First-principles data

- hexagonal CuO2Sc (P63/mmc), on the lattice of CuInO2: HSEsol calculated lowest direct bandgap 3.840 eV [measured: unstrained CuO2Sc (3-layer polytype, R-3m): optical gap = 3.88 eV (powder, UV-vis absorption spectra)]
- hexagonal NbO8Ti3 (P63mc): DFT-PBEsol density 4.351 g/cm³, average nearest-neighbor distance ⟨dNN⟩ 1.951 angstrom, unit-cell edge length a 5.896 angstrom, c 9.242 angstrom, minimum pair distance r_min around Nb sites 1.957 angstrom
- trigonal C5Si4Ta (P3m1): PET-OMat-S (machine-learned potential) lowest optical phonon frequency at Γ (imaginary shown as negative) 80.04 1/cm
- orthorhombic ordered Si0.5Sn0.5 (Fmmm), -3.6% biaxial strain in the (010) plane, other dimensions held: GFN1-xTB (tight binding) (remark: doubtful: it relaxed to a cell whose proportions differ from the given one's by over 8%) lowest optical phonon frequency at Γ (imaginary shown as negative) -70.93 1/cm
- beta-AlCo, +1% biaxial strain in the (110) plane: AM05 cell volume per atom 11.4 A^3/atom
- GeBi2Te4 (I-4m2): DFT-r2SCAN (remark: doubtful: it includes the strain energy of another functional's geometry) heat of formation -0.06 eV/atom [measured: GeBi2Te4 (R-3m): formation enthalpy = -114 kJ/mol, or -0.169 eV/atom]
- rhombohedral ordered Cd0.2Mg0.8S0.6Se0.4 (R3m): optB86b-vdW calculated energy gap 2.10 eV
- Mo4O5S3, 2D sheet: DFT-PBE (remark: doubtful) valence band maximum below the vacuum level 5.46 eV
- ordered NbS1.5Se0.5, 2D sheet: WC D(E) averaged from about 0.2 eV below to about 0.2 eV above EF 0.799 states/eV per atom
- tetragonal KNb2O6Sc (P4/mmm): DFT-PBE cell volume per atom 12.8 A^3/atom
- orthorhombic ordered Ge0.25Si0.75C (Pmm2): rev-vdW-DF2 cell volume per atom 14.1 A^3/atom
- cubic HfMg4N4 (P-43m): DFT-PBEsol electron effective mass 0.34 mₑ
- TiMo (R-3m): DFT (LDA) (remark: doubtful: it includes the strain energy of another functional's geometry) E − E(Cmmm) 265.4 meV per atom
- monoclinic GaInS3 (Cm), +1.5% biaxial strain in the (010) plane, other dimensions held: DFT (LDA) electron effective mass 0.16 mₑ
- hexagonal O4SiZr (P63mc): DFT-PBE density 2.135 g/cm³, average nearest-neighbor distance ⟨dNN⟩ 1.689 angstrom, unit-cell edge length a 5.869 angstrom, c 9.560 angstrom, mean Zr-site bond distance (CN = 4) 1.956 angstrom [measured: O4SiZr (phase not stated): density = 4.69 g/cm³]
- hexagonal Ni5Y (P6/mmm): DFT-PBE cell volume per atom 13.6 A^3/atom [measured: volume = 13.58 Å³/atom (diffraction)]
- SeSn, 2D sheet, +1.2% biaxial strain in its plane: DFT (LDA) electron affinity 3.81 eV
- orthorhombic CaYb (Pmmn), -0.75% uniaxial strain along [100]: DFT-PBEsol longest Ca–neighbour distance in the first coordination sphere 3.823 angstrom, average strain perpendicular to the loading direction 0.238 %
- monoclinic Mo5N6Ti (C2/m): DFT-PBEsol cell volume per atom 9.7 A^3/atom
- orthorhombic AuCuLa2Se4 (Pma2), -1.2% biaxial strain in the (001) plane: DFT-PBEsol (remark: doubtful: the differences between the cells may be largely numerical noise or rounding) electron effective mass 0.43 mₑ
- monoclinic Co5Fe3 (Pm): DFT-PBEsol cell volume per atom 10.8 A^3/atom
- alpha-Si3N4 (P31c), -1.2% biaxial strain in the (0001) plane: GFN1-xTB (tight binding) cell volume per atom 11.3 A^3/atom [measured: unstrained Si3N4 (P31c): volume = 10.49 Å³/atom (diffraction)]
- trigonal ordered AgCl0.25I0.75 (P3m1), +1% uniaxial strain along [11-20]: PBE+D3(BJ) average strain perpendicular to the loading direction -0.408 %
- trigonal Al2Cu6GaIn3O12 (P-31m), -1% biaxial strain in the (0001) plane: DFT-PBE cell volume per atom 12.2 A^3/atom